Simulation summary

vdW-DF-cx run on orthorhombic NbMo₂ReS₈ (Imm2, orthorhombic), neutral Nb interstitial, supercell size: 24 atoms finished: calculated gap between the highest occupied and lowest unoccupied levels = 0.000 eV
r2SCAN run on hcp Fe (P63/mmc), Sc substituting for Fe, 1 in 36 (remark: doubtful: the cells may be in different spin or electronic states, so their differences needn't come from the stated change) finished: ΔE_sub = -16.74 eV
PBEsol run on sanguite (KCuCl3) (P21/c) (remark: not the ground state) finished: formation energy from the elements = -1.13 eV/atom [lab value: formation enthalpy = -667 kJ/mol (single crystal, 298.15 K)]
MACE-MPA-0 (machine-learned potential) run on orthorhombic Sr₂SbNO₃ (Cmcm, orthorhombic) finished: Debye temperature (elastic) = 439.7 K
r2SCAN+D3(BJ) run on monoclinic TiSn₂S₂Te₄ (C2/m, monoclinic) finished: volume per atom = 28.0 Å³ per atom
r2SCAN run on Zn₄Al, thin (10-11)-oriented layer, thickness ≈ 10 Å, indexed as {733} in the underlying cubic cell, Li substituted for the outermost Zn finished: work function = 3.48 eV
HSE06 run on CdHg2S3 (I-4m2), (100) surface, 4.1 Å film finished: ⟨dNN⟩ = 2.464 angstrom, vertical distance between the film's topmost and bottommost nuclei = 2.569 angstrom, closest atom–atom distance = 2.461 angstrom
HSE06 run on ilmenite-type magnesium metagermanate, P incorporated on the O sublattice, 1/24 substitution finished: calculated widest band gap in the vicinity of the Fermi level = 2.269 eV, calculated gap between the highest occupied and lowest unoccupied levels = 2.269 eV, cell spin magnetic moment = 1 μB, largest local spin magnetic moment μ_spin = 0.422 μB [lab value: undoped MgGeO3 (Pbca): optical gap = 5.68 eV (polycrystal, 295 K, diffuse reflectance)]